DFT results

[PBEsol] Mo2 S3 Se1, 2D sheet, biaxial strain ε∥ = +2%: nearest-neighbor distance averaged over all atoms = 2.422 Å, out-of-plane distance between the outermost atoms = 3.229 Å, shortest Se nearest-neighbour distance = 2.526 Å, largest Se–ligand distance in the first coordination shell = 2.530 Å
[revTPSS] Mo1 N3 Nb1 Ti1 (P3m1, trigonal): mean atomic volume = 10.1 Å3/atom
[SCAN] In2 P1 Sb1 (P3m1, trigonal), (0001) in-plane biaxial strain of +1%: computed Eg = 0.00 eV
[r2SCAN] O2 Ti1 (P4₂/nmc, tetragonal), at the lattice parameters of HfO₂: computed direct band gap = 2.569 eV; vs measured: unstrained O2 Ti1 (anatase, I41/amd): smallest direct gap 3.5 eV
[HSEsol] thiospinel CuV₂S₄, P = 4.5 GPa: total magnetic moment per atom = 0.43 μB per atom
[PBEsol] Sc2 Se2 Te1, 2D sheet (remark: doubtful): electron affinity χ = 5.04 eV
[PBEsol] Cd1 O3 Sn1 (Cm, monoclinic): formation enthalpy = -1.41 eV per atom
[PET-OMat-S (machine-learned potential)] Co2 La1 Si1 (R-3m, rhombohedral): lowest optical phonon frequency at Γ (imaginary shown as negative) = 75.89 cm-1
[PBE] fluorite CaF₂, (001) in-plane biaxial strain of +0.5%: energy relative to the unstrained structure = 0.301 meV atom⁻¹, mean in-plane stress (negative in compression) = 0.860 GPa
[PBE] Ge2 Ni2 Pd1 Ru1 Si2 (Pm, monoclinic): mean atomic volume = 14.0 Å3/atom
[PBE+D3(BJ)] Br1 In2 Sb1 (P-6m2, hexagonal), P = 4 GPa: mass per unit volume = 7.177 g/cm3, nearest-neighbor distance averaged over all atoms = 2.993 Å, shortest Sb nearest-neighbour distance = 3.137 Å, largest Sb–ligand distance in the first coordination shell = 3.137 Å, (V − V0)/V0 = -38.86 %
[r2SCAN+D3(BJ)] B5 Ga1 N3 P3 (Amm2, orthorhombic): formation enthalpy = -0.12 eV per atom
[PBEsol] Ba2FeNbO6 (P4/mmm) (remark: not the ground state): cell parameter a = 3.998 Å, c-axis length = 8.236 Å, mass per unit volume = 6.553 g/cm3, nearest-neighbor distance averaged over all atoms = 2.138 Å
[LDA] Sr3Co2O5Cl2 (I4/mmm) (remark: doubtful): maximum spin magnetic moment on a single atom = 1.339 Bohr magnetons
[MACE-MPA-0 (machine-learned potential)] Hf2GeSiO8 (Cmmm): Hill-averaged shear modulus GH = 115.6 GPa, Young's modulus (Voigt–Reuss–Hill average) = 293.4 GPa, Hill-averaged Poisson ratio = 0.269, isotropic aggregate VP = 6.943 km s⁻¹, transverse elastic wave velocity in the polycrystal = 3.901 km s⁻¹, ΘD (elastic) = 587.1 K
[PBEsol] Si4 Ti1 Zr1 (F222, orthorhombic), +2% uniaxial deformation along [001]: density of states within about 0.2 eV of the Fermi energy = 0.363 states/eV per atom, energy relative to the unstrained structure = 6.929 meV atom⁻¹, σ (uniaxial, tension positive) = 7.067 GPa
[r2SCAN+D3(BJ)-ATM] fluorite-type SrCl₂, (001) in-plane biaxial strain of +1%: mean atomic volume = 28.5 Å3/atom; vs measured: unstrained SrCl2 (Fm-3m): volume 28.30 Å³/atom (diffraction)
[PBEsol] Al1 La3 N1 (Pm-3m, cubic), at the lattice parameters of Er₃AlN: nearest-neighbor distance averaged over all atoms = 2.555 Å, mean distance d_avg of the 2 nearest atoms from the La site = 2.360 Å
[PBE] HfSTe, sheet: WF = 4.91 eV
[PBE0@PBE] Mg2 P2 Sr1 (P-3m1, trigonal): computed Eg = 2.81 eV
[PBEsol] Co1 Fe3 Mn1 Ni3 (Pmm2, orthorhombic), P = 3 GPa: mean atomic volume = 10.8 Å3/atom
[r2SCAN] P2 Ta1 V1 (C2, monoclinic), (001) in-plane biaxial strain of -0.5%: mean atomic volume = 14.5 Å3/atom
[PBE] As1 Nb1 P1 Ta1 (Cm, monoclinic), +2.4% uniaxial deformation along [010]: mean atomic volume = 16.9 Å3/atom
[PET-OMat-S (machine-learned potential)] Ge1 Pd4 Si3 (Pm, monoclinic): mean atomic volume = 15.5 Å3/atom
[LDA] O2 Zr1 (P4₂/nmc, tetragonal), P = 8 GPa (remark: doubtful): hole effective mass mh* harmonically averaged over directions = 1.114 m₀
[PBE] In1 Si1 (I-4m2, tetragonal): formation enthalpy = 0.43 eV per atom
[SevenNet-0 (machine-learned potential)] Li2Ag4O3 (P-3m1): lowest optical phonon frequency at Γ (imaginary shown as negative) = 37.43 cm-1
[PBEsol] B1 Li1 S4 Si1 (I-4, tetragonal): CBM effective mass = 0.50 m₀
[LDA] Mg4Bi2Se (P4/mmm): mass per unit volume = 5.223 g/cm3, nearest-neighbor distance averaged over all atoms = 2.845 Å, cell parameter a = 5.768 Å, c-axis length = 5.678 Å, mean distance d_avg of the 6 nearest atoms from the Bi site = 2.869 Å
[PET-OMAD-S (machine-learned potential)] NaAgPdH4 (I-4m2): formation enthalpy = -0.06 eV per atom
[revPBE] C8 Si7 Sn1 (P3m1, trigonal): hole effective mass mh* harmonically averaged over directions = 0.602 m₀
[PET-OMat-S (machine-learned potential)] Ag1 As1 Br1 Ni1 (R3m, rhombohedral): formation enthalpy = -0.09 eV per atom